Computed values

rhombohedral Zn6S5Se (R3m, #160) by r2SCAN → hole mass (harmonic mean over directions) 0.457 m_e
orthorhombic ordered Cd0.2Hg0.2Zn0.6Se (Imm2, #44), +3% biaxial strain parallel to (001), zero out-of-plane strain by mBJ → hole mass (harmonic mean over directions) 0.402 m_e
monoclinic Zr4PSe5 (C2/m, #12), +2.4% biaxial strain parallel to (001), zero out-of-plane strain by r2SCAN+D3(BJ)-ATM+SOC (remark: doubtful) → density of states within about 0.2 eV of the Fermi level 0.365 states/eV per atom
tetragonal ordered Zr0.5Ti0.5Ir2Cu (P4/mmm, #123), at a pressure of 4 GPa by vdW-DF2 → density of states within about 0.4 eV of the Fermi level 0.728 states/eV per atom
cubic Ga4P3N (Pm-3m, #221) by BEEF-vdW → formation energy 0.3 eV per atom
Ti3MoCo2Si3 (Amm2), +1% biaxial strain in the (001) plane by HSEsol+SOC → calculated band gap 0.0 eV
Li6MoO6 (R-3) by HSE06 → electron effective mass 1.81 electron masses
V2WNb2 (R-3m) by PBEsol (remark: without LO-TO splitting) → highest zone-center phonon 253 cm⁻¹
tetragonal Ag4Pd4Mg (I4/mmm, #139), (110) plane strained biaxially by +1.5% by EAM (force field) → energy relative to the unstrained cell 1.909 meV/atom, mean in-plane stress, positive in tension 1.166 GPa
monoclinic ordered InSe1.25S0.75 (Cm, #8), 40% unlike-species pairs, Cm ordering by LDA (remark: doubtful: it includes the strain energy of another functional's geometry) → energy relative to the Cm order with 44% unlike pairs -9.739 meV/atom
3R-molybdenum diselenide (R3m, #160), ε = +2% along [0001], all other strain components zero by vdW-DF-cx → hole mass (harmonic mean over directions) 1.069 m_e; vs observed: MoSe2 (P63/mmc): hole mass 0.6 m_e (monolayer, 80 K, micro-ARPES)
orthorhombic NiIrCa (Imma, #74) by PET-OMat-S (machine-learned potential) → lowest optical phonon at the zone centre (negative if imaginary) 81.58 cm⁻¹
MgAl2Se2S2 (C2) by HSE06 → formation energy -1.2 eV per atom
cubic TiCd6O8 (Fm-3m, #225), at a pressure of 4 GPa by MGGAC → hole mass (harmonic mean over directions) 0.876 m_e
hexagonal Au2YMg (P63/mmc, #194) by PET-OMAD-S (machine-learned potential) → volume 20 Å³ per atom
hexagonal Co3ReHf2 (P63/mmc, #194) by r2SCAN → density 14.13 g/cm³, mean distance to the nearest neighbour 2.576 Å, lattice constant a 4.939 Å, lattice constant c 8.008 Å, mean distance from the Re site to its 6 nearest neighbours 2.478 Å
trigonal VInCaF6 (P312, #149), +2% strain applied along the [0001] axis by r2SCAN → largest spin moment on one atom 1.856 μB, energy relative to the unstrained cell -0.005 meV/atom, uniaxial stress, positive in tension 0.318 GPa
monoclinic Pb6S2SeTe3 (C2/m, #12), (001) plane strained biaxially by +0.75% by WC → energy relative to the unstrained cell 0.696 meV/atom, mean in-plane stress, positive in tension 0.514 GPa
VCr7 (I4/mmm), at 6 GPa by r2SCAN → bulk modulus 293 GPa
InGa3Tl4Se8 (P3m1) by r2SCAN+D3(BJ) (remark: doubtful: the gap is so narrow that the bands may be crossed or inverted) → calculated band gap 0.1 eV
Pb4CdS3Se2 (R3m) by SevenNet-l3i5 (machine-learned potential) → volume 27 Å³ per atom
trigonal ordered Mg0.25Cd0.5Hg0.25Se (P3m1, #156) by PBEsol (remark: doubtful: the gap is so narrow that the bands may be inverted) → hole mass (harmonic mean over directions) 0.120 m_e
Y2Ir6Al (C2/m) by SG4 → volume 17 Å³ per atom
monoclinic Ni8Pt2Co (C2/m, #12), (010) plane strained biaxially by -1% by r2SCAN → magnetic moment 0.8 μB per atom